{"compound": "Pb2CaRb3Br9", "space_group": "P-3m1, No. 164", "method": "HSE06", "calculated Eg (direct) [eV]": 3.62, "calculated electronic band gap Eg with SOC included [eV]": 2.68, "calculated Eg^dir (with SOC) [eV]": 2.68}
{"compound": "NpLa3Sr2N6", "space_group": "C2/m, No. 12", "method": "HSE06", "calculated Eg (direct) [eV]": 1.39}
{"compound": "ZnCaSrN2", "space_group": "I4mm, No. 107", "method": "HSE06", "calculated Eg (direct) [eV]": 1.75, "calculated electronic band gap Eg with SOC included [eV]": 1.68}
{"compound": "CsH2ClF8", "space_group": "P-1, No. 2", "method": "HSE06", "calculated Eg (direct) [eV]": 3.98, "calculated electronic band gap Eg with SOC included [eV]": 3.97}
{"compound": "BiSrF6", "space_group": "R-3m, No. 166", "method": "HSE06", "calculated Eg (direct) [eV]": 3.05}
{"compound": "Sr2ZrO4", "space_group": "Pbam", "method": "GW (G₀W₀@r2SCAN)", "calculated Eg (direct) [eV]": 5.74, "renormalisation factor Z at the valence-band maximum": 0.77, "quasiparticle residue at the bottom of the conduction band": 0.83, "calculated electronic band gap Eg with SOC included [eV]": 5.74, "calculated Eg^dir (with SOC) [eV]": 5.74}
{"compound": "C7H11N3O4", "space_group": "P2_1, No. 4", "method": "HSE06", "calculated Eg (direct) [eV]": 5.54, "calculated electronic band gap Eg with SOC included [eV]": 5.52}
{"compound": "Zn3CdS4", "space_group": "P-43m, No. 215", "method": "HSE06", "calculated Eg (direct) [eV]": 2.94, "calculated electronic band gap Eg with SOC included [eV]": 2.92, "observed": "Cd0.25Zn0.75S (alloy, P63mc): band gap = 3.2 eV (film, optical absorption)"}
{"compound": "LaSeF", "space_group": "P6_3/mmc, No. 194", "method": "r2SCAN+rVV10", "calculated Eg (direct) [eV]": 2.98, "observed": "LaSeF (P4/nmm): band gap = 2.3 eV (powder, diffuse reflectance)"}
{"compound": "IrLa2LiO6", "space_group": "P2_1/c, No. 14", "method": "r2SCAN", "calculated Eg (direct) [eV]": 0.41}
{"compound": "HgTbKBr6", "space_group": "P-31c, No. 163", "method": "HSE06", "remark": "4f levels left out", "calculated Eg (direct) [eV]": 3.46, "calculated electronic band gap Eg with SOC included [eV]": 3.37, "calculated Eg^dir (with SOC) [eV]": 3.37}
{"compound": "NaLi2PuCl8", "space_group": "P-1", "method": "HSE06", "calculated Eg (direct) [eV]": 1.29}